Simulation summary

Crystal, Space group, System, Theory, Result, lab value
rhombohedral ScKO2, R-3m, +1.5% axial strain in the [1-100] direction, PET-MAD-S 1.6 (machine-learned potential), volume 13.8 Å³ per atom, -
orthorhombic antimony sulfide bromide, Pnma, -, r²SCAN+D3(BJ), calculated lowest direct bandgap 2.097 eV, band gap 2.2 eV